Simulation summary

| compound | symmetry | case | functional | computed min. direct gap [eV] | experiment |
|---|---|---|---|---|---|
| (11-20) In3PAs2 surface | P3m1 | 4.3 Å thick film | HSE06 | 2.354 | bulk In3PAs2 (alloy, F-43m): band gap 0.7 eV (0 K, transmission edge and photoluminescence) |
| (10-10) 2H-silicon carbide surface | - | 10.7-Å-thick slab passivated with hydrogen | HSE06@PBE | 4.035 | bulk SiC (3C, F-43m): smallest direct gap 6.0 eV (298 K) |
| CaZn2Sb2 | - | (10-11) film, about 14 Å thick, with Cd for the outermost Zn | PBE | 0.527 | - |
| LiInF4 | Pbcn | (010) surface, 17.6 Å film | PBEsol | 3.210 | - |